With MACE-MPA-0+D3(BJ) (machine-learned potential), we obtain for Bi2Te3 (C2/m, #12) an average volume per atom of 33.9 Å³/atom. As measured, Bi2Te3 (R-3m) has a volume of 33.95 Å³/atom (diffraction).

Calculations on ScZr2N3 (Immm, #71) with PET-MAD-S 1.6 (machine-learned potential) yield an average volume per atom of 11.8 Å³/atom.